First-principles data

## Na2BeSi5O12 (I-4)
r2SCAN meta-GGA results
theoretical band gap: 5.37 eV

## LiTl₂RhCl₆ (P-3m1, no. 164)
r2SCAN+rVV10 results
theoretical band gap: 1.86 eV

## K₂TiO₃ (potassium metatitanate) (Cmcm, no. 63)
HSE06 hybrid DFT results
theoretical band gap: 5.28 eV

## CaAuAs (P63/mmc)
HSE06 hybrid DFT results
theoretical band gap: 0.00 eV

## La3Cu3O7 (Cm)
r2SCAN meta-GGA results
theoretical band gap: 0.76 eV

## LuSeCl (Pmmn, no. 59)
HSE06 hybrid DFT results
theoretical band gap: 3.06 eV

## AgBaO3 (Pm-3m)
r2SCAN meta-GGA results
theoretical band gap: 0.00 eV

## Li₄Sr₃Ge₂N₆ (C2/m, no. 12)
HSEsol results
theoretical band gap: 3.49 eV

## FeTaO₄ (iron(III) tantalate) (P2/c, no. 13)
HSE06 hybrid DFT results
theoretical band gap: 3.67 eV

## Pb₂HgO₂Cl₂ (C2/m, no. 12)
HSE06+D3 results
theoretical band gap: 3.13 eV

## Cs₂Zn₃N₂S (C2/c, no. 15)
r2SCAN meta-GGA results
theoretical band gap: 0.79 eV

## Li2CrTiO4 (Imma)
r2SCAN meta-GGA results
theoretical band gap: 0.00 eV

## Cr₂VS₄ (C2/m, no. 12)
r2SCAN meta-GGA results
theoretical band gap: 0.69 eV

## BaP₂N₄ (P-31m, no. 162)
r2SCAN meta-GGA results
theoretical band gap: 4.67 eV

## Rb₃Cu₃Co₂S₆ (C2, no. 5)
r2SCAN meta-GGA results
theoretical band gap: 0.00 eV

## UPd₂Ga (Pnma, no. 62)
r2SCAN meta-GGA results
theoretical band gap: 0.00 eV
observed: band gap 0 eV (YPd2Si type, a metal, no gap)

## KPtSi₂ (R-3m, no. 166)
r2SCAN+rVV10 results
theoretical band gap: 0.00 eV

## MgP₂O₆ (magnesium metaphosphate) (C222, no. 21)
HSE06 hybrid DFT results
theoretical band gap: 6.97 eV

## AgMnCl₃ (P6₃22, no. 182)
HSE06 hybrid DFT results
theoretical band gap: 3.75 eV

## LiLu₂NbO₆ (R3, no. 146)
HSE06 hybrid DFT results
theoretical band gap: 5.38 eV

## K₅Na₇O₆ (P1, no. 1), spin polarization neglected
r2SCAN meta-GGA results
theoretical band gap: 2.06 eV

## Li2V8O5N5 (P-6m2)
HSE06 hybrid DFT results
theoretical band gap: 0.00 eV

## wurtz-stannite Ag₂CdGeS₄
HSE06 hybrid DFT results
theoretical band gap: 1.76 eV
observed: Ag2CdGeS4 (Pna21): band gap 2.32 eV (UV/vis/NIR diffuse reflectance)

## Tl4PbSe4 (P21/c)
r2SCAN+rVV10 results
theoretical band gap: 0.38 eV